Computed values

SrIn2I8 (C2/m), (010) surface by r²SCAN+rVV10 -> surface energy γ 0.09 J m⁻²
Fe$_5$SiO$_8$ (P2$_1$/c, no. 14) by r²SCAN+U -> B$_0$ 176 GPa
wurtzite CoO (P6$_3$mc, no. 186) by r²SCAN+U+rVV10 -> modulus of rigidity (G) 33 GPa, Young's modulus (Y) 92 GPa; vs observed: CoO (Fm-3m): shear modulus = 70 GPa; CoO (cubic, Fm-3m): Young's modulus = 186 GPa (polycrystal, 293 K)
Zr$_5$Ge$_4$ (Pnma, no. 62) by r2SCAN meta-GGA -> volumetric mass density 7.11 g/cc, ΔE vs. competing phases -35 meV per atom, cohesive energy of the solid 5.81 eV per atom, density of states at the Fermi level 0.40 per eV per atom
Ni3O4 (Cmmm) by r²SCAN+U -> calculated band gap E$_g$ 1.21 eV
Pt5InSi (P4/mmm), (112) surface by r2SCAN meta-GGA -> work function 5.14 eV
Ca$_2$NCl (R$\bar{3}$m, no. 166) by r2SCAN meta-GGA -> enthalpy of formation -1.83 eV per atom
β-NaFeO2-type SnMgN$_2$ by r2SCAN meta-GGA -> volumetric mass density 5.10 g/cc, ΔE vs. competing phases -111 meV per atom, cohesive energy of the solid 4.14 eV per atom
AuRh$_3$Mg$_4$ (I4/mmm, no. 139) by r2SCAN meta-GGA -> total magnetic moment per atom 0.00 μB per atom
half-Heusler BiNiSc by r2SCAN meta-GGA -> total magnetic moment per atom 0.00 μB per atom
Zn$_5$TeSe$_4$ (I$\bar{4}$m2, no. 119) by HSE06 hybrid DFT -> calculated direct gap E$_g$^dir 1.99 eV, calculated SOC-corrected band gap 1.76 eV, volumetric mass density 5.26 g/cc, ΔE vs. competing phases 14 meV per atom
Ta2V3C4 (C2/m) by r2SCAN meta-GGA -> volumetric mass density 9.76 g/cc, ΔE vs. competing phases 88 meV per atom, cohesive energy of the solid 7.30 eV per atom, density of states at the Fermi level 0.41 per eV per atom
Al$_2$MgGeN$_4$ (Pmn2$_1$, no. 31) by r2SCAN meta-GGA -> total magnetic moment per atom 0.00 μB per atom
PH$_4$Br(111) slab (P4/nmm, no. 129) by r²SCAN+rVV10 -> surface energy γ 0.26 J m⁻²
ZnBa$_3$O$_4$ (R$\bar{3}$c, no. 167) by r2SCAN meta-GGA -> total magnetic moment per atom 0.00 μB per atom
FeCoB (Fmmm), (101) surface by r2SCAN meta-GGA -> work function 4.40 eV
Na$_2$O$_2$ (P$\bar{6}$2m, no. 189) by r2SCAN meta-GGA -> enthalpy of formation -1.20 eV per atom; vs observed: formation enthalpy = -510.9 kJ/mol (298 K)
ZnMg$_4$O$_5$ (C2/m, no. 12) by G0W0@r²SCAN -> minimum direct G0W0 band gap (r2SCAN starting point) 7.01 eV, E$_g$,dir − E$_g$ (G0W0 on r2SCAN) 0.53 eV
Ti$_8$N$_5$ (P$\bar{4}$m2, no. 115) by PBEsol+DMFT at 600 K -> percentage of magnetic-ion-derived states at the poorer edge of the DMFT gap E$_g$, reported as 0 if E$_g$ is zero or set by a wide band 0.00 %
α-MnTe (P63/mmc) by r2SCAN meta-GGA -> modulus of rigidity (G) 25 GPa, Young's modulus (Y) 65 GPa; vs observed: MnTe (F-43m): Young's modulus = 34 GPa (film, nanoindentation on the)
NaAlP (P-3m1), (0001) surface by r2SCAN meta-GGA -> surface energy γ 0.13 J m⁻²
Ag$_3$SbSe$_2$S$_2$ (C2, no. 5) by DD-r²SCANH with spin-orbit coupling -> DD-r²SCANH direct–fundamental gap difference E$_g$,dir − E$_g$ 0.00 eV
Ba$_3$Si$_2$As$_4$ (C2/c, no. 15) by HSE06 hybrid DFT -> calculated direct gap E$_g$^dir 1.45 eV
FeCuLaCaO$_6$ (Pc, no. 7) by r2SCAN meta-GGA -> modulus of rigidity (G) 65 GPa, Young's modulus (Y) 173 GPa
MnCuCl$_3$ (R$\bar{3}$, no. 148) by r²SCAN+U -> modulus of rigidity (G) 10 GPa, Young's modulus (Y) 25 GPa
Al$_2$CaAs$_2$O$_7$ (R32, no. 155) by diffusion Monte Carlo on cohesion (with LDA's fixed nodes) -> E$_{coh}$ (DMC) 5.37 eV per atom
Mn$_5$O$_8$ (C2/m, no. 12) by r²SCAN+U, at 300 K with vibrations -> r2SCAN+U volume at 300 K including vibrational effects 10.62 Å3/atom; vs observed: volume = 10.42 Å³/atom (diffraction)
B19 MoRh (Pmma) by r2SCAN meta-GGA -> total magnetic moment per atom 0.00 μB per atom
C$_4$HN$_5$ (P2$_1$/c, no. 14) by r²SCAN+D4 -> volumetric mass density 1.60 g/cc, ΔE vs. competing phases 456 meV per atom
Pt$_2$Ta (Cmcm, no. 63) by r2SCAN meta-GGA -> modulus of rigidity (G) 85 GPa, Young's modulus (Y) 231 GPa
NiLaPN (P4/nmm, no. 129) by r2SCAN meta-GGA -> B$_0$ 158 GPa
Fe2Mo3O12 (Pbcn) by r²SCAN+U -> total magnetic moment per atom 0.00 μB per atom